Computed values

SevenNet-l3i5 (machine-learned potential) gives LuNiSiN [P4/nmm, No. 129] (remark: without LO-TO splitting) a highest-frequency Γ mode without LO–TO splitting of 692 cm-1.
rVV10 gives Zr2SSe2Te [Cm, No. 8] (remark: without LO-TO splitting) a highest-frequency Γ mode without LO–TO splitting of 283 cm-1.
r²SCAN gives YNbO4 [I41/amd, No. 141] (using the YVO4 cell parameters) (remark: without LO-TO splitting) a highest-frequency Γ mode without LO–TO splitting of 986 cm-1. Measurements on unstrained YNbO4 (M fergusonite (monoclinic), C2/c) find a highest zone-centre phonon of 832 cm⁻¹ (Raman-active modes only, Raman spectroscopy).
PET-MAD-S 1.6 (machine-learned potential) gives LiRhF4 [Cmmm, No. 65] ([010] axis strained by +2.4%, remaining dimensions unchanged) (remark: without LO-TO splitting) a highest-frequency Γ mode without LO–TO splitting of 560 cm-1.
r²SCAN predicts that TiTaAl2 [Cmmm] (remark: without LO-TO splitting) has a highest-frequency Γ mode without LO–TO splitting of 339 cm-1.
HSE06 gives Ti4CuAg [P4/mmm, No. 123] (using the Ti4AuAg cell parameters) (remark: without LO-TO splitting) a highest-frequency Γ mode without LO–TO splitting of 292 cm-1.
GGA-PBEsol gives NaSnP [R3m, No. 160] (remark: without LO-TO splitting) a highest-frequency Γ mode without LO–TO splitting of 308 cm-1.
r²SCAN predicts that YScO2 [R-3m, No. 166] (remark: without LO-TO splitting) has a highest-frequency Γ mode without LO–TO splitting of 640 cm-1.
GGA-PBEsol gives AgGaSe2 [P-4m2, No. 115] (remark: without LO-TO splitting) a highest-frequency Γ mode without LO–TO splitting of 258 cm-1. In experiments on AgGaSe2 (I-42d), the highest zone-centre phonon is 252.1 cm⁻¹ (polarised infrared spectroscopy).
EAM (force field) gives MgPd3Ni2 [P-3m1, No. 164] (remark: without LO-TO splitting) a highest-frequency Γ mode without LO–TO splitting of 375 cm-1.
GGA-PBEsol gives Li2SiS3 [Cmc21] (remark: without LO-TO splitting) a highest-frequency Γ mode without LO–TO splitting of 584 cm-1.
PET-OMat-S (machine-learned potential) predicts that Fe6Co4MnNi [C2/m, No. 12] (remark: without LO-TO splitting) has a highest-frequency Γ mode without LO–TO splitting of 298 cm-1.
PET-MAD-S 1.6 (machine-learned potential) gives LiHg2BSe4 [I-4, No. 82] (remark: without LO-TO splitting) a highest-frequency Γ mode without LO–TO splitting of 546 cm-1.
GGA-PBEsol gives Ag2CdGeSeSTe2 [Cm] (remark: without LO-TO splitting) a highest-frequency Γ mode without LO–TO splitting of 315 cm-1.
PET-OMat-S (machine-learned potential) predicts that CsLuS2 [P63/mmc, No. 194] (remark: without LO-TO splitting) has a highest-frequency Γ mode without LO–TO splitting of 280 cm-1.
rVV10 predicts that ZnGa2SnO6 [P-3m1, No. 164] (remark: without LO-TO splitting) has a highest-frequency Γ mode without LO–TO splitting of 712 cm-1.
r²SCAN predicts that Pd5Ge [C2/m, No. 12] (using the Ni5Ge cell parameters) (remark: without LO-TO splitting) has a highest-frequency Γ mode without LO–TO splitting of 416 cm-1.
r²SCAN gives 2H-SiC (+1.5% (11-20) biaxial strain) (remark: without LO-TO splitting) a highest-frequency Γ mode without LO–TO splitting of 817 cm-1. As measured, unstrained SiC (3-layer polytype, F-43m) has a highest zone-centre phonon of 795 cm⁻¹ (Raman).
EAM (force field) predicts that Zr2Co2Au [Immm, No. 71] (remark: doubtful: it relaxed to a cell whose proportions differ from the given one's by over 8%; without LO-TO splitting) has a highest-frequency Γ mode without LO–TO splitting of 283 cm-1.
HSE06 predicts that ScPtRhZn [I-4m2] (remark: without LO-TO splitting) has a highest-frequency Γ mode without LO–TO splitting of 259 cm-1.
rVV10 predicts that GaPSe4 [P-42c, No. 112] (remark: without LO-TO splitting) has a highest-frequency Γ mode without LO–TO splitting of 404 cm-1.
GGA-PBEsol gives Cs2ZrBr5I [I4mm, No. 107] (remark: without LO-TO splitting) a highest-frequency Γ mode without LO–TO splitting of 225 cm-1.
r2SCAN+D3(BJ)-ATM predicts that Rb2PdF3Cl [Amm2, No. 38] (using the K2PdF3Cl cell parameters) (remark: without LO-TO splitting) has a highest-frequency Γ mode without LO–TO splitting of 531 cm-1.
SevenNet-l3i5 (machine-learned potential) predicts that NaLaSn2O6 [R3] (on the lattice of NaLaTi2O6) (remark: without LO-TO splitting) has a highest-frequency Γ mode without LO–TO splitting of 828 cm-1.